Simulation summary

## HfO2 (P4_2/nmc, no. 137)
DFT-HSE06 results
calculated Eg (direct): 6.42 eV
density ρ: 10.54 g/cm3
experiment: HfO2 (monoclinic, P21/c): smallest direct gap = 5.61 eV (powder, 300 K, diffuse reflectance); HfO2 (phase not stated): density = 10.2 g/cm³